When RbBO2 (R-3c) is measured, the volume is 16.12 Å³/atom (293 K, diffraction). rubidium metaborate (Pnma) was studied in r2SCAN+rVV10, where its V/N equals 15.6 Å^3/atom.
LaMgCu (P-62m) was studied in r²SCAN, where its V/N equals 23.9 Å^3/atom.
Within r²SCAN, BiHf$_{15}$O$_{32}$ (P1) is found to have a calculated bandgap of 0.87 eV.
Within r²SCAN, KSbO3 (R-3) is found to have a crystal density of 4.51 g/cm³, an energy relative to competing phases of 6 meV per atom and an atomization energy per atom of 4.16 eV atom⁻¹.
Ba$_{4}$Nb$_{2}$O$_{9}$ (P6$_{3}$/m) was studied in an estimate of Ce³⁺'s light (r2SCAN+U ΔSCF and a learned potential's force constants, scaled to measurement), where its predicted energy of the 5d–4f luminescence of Ce³⁺ equals 2.60 eV.
Ag$_{2}$CdSiS$_{4}$ (I-4) was studied in derived from HSE06, and from the study of doping limits (r2SCAN, against HSE06's band edges), where its energy difference between the n-type and p-type doping limits equals 1.15 eV.
Within HSE06, Ga$_{3}$Al$_{4}$SbAs$_{6}$ (C2) is found to have a calculated min. direct gap of 1.71 eV, a calculated band gap with SOC of 1.60 eV, a crystal density of 4.44 g/cm³ and an energy relative to competing phases of 14 meV per atom.
Within r²SCAN, NbRu (P4/mmm) is found to have a net magnetic moment μ of 0.00 μ_B/atom.
Within r²SCAN, Ba$_{4}$Nb$_{9}$HO$_{16}$ (Cmmm) is found to have a ΔH$_{f}$ of -2.66 eV atom⁻¹.
Within r2SCAN+rVV10, CsY6Ni4Bi5Te2 (R-3m) is found to have a V/N of 26.9 Å^3/atom.
Cs3Ga13As10 (Pm-3) was studied in r2SCAN+rVV10, where its ΔH$_{f}$ equals -0.40 eV atom⁻¹.
La$_{3}$GdW$_{6}$O$_{23}$F (P1) was studied in r²SCAN (remark: the magnetic order is undecided), where its maximum on-site magnetic moment equals 6.88 μB, its spontaneous magnetization equals 0.19 T and its energy of the lowest non-ferromagnetic order relative to the ferromagnetic state equals -1 meV per magnetic atom.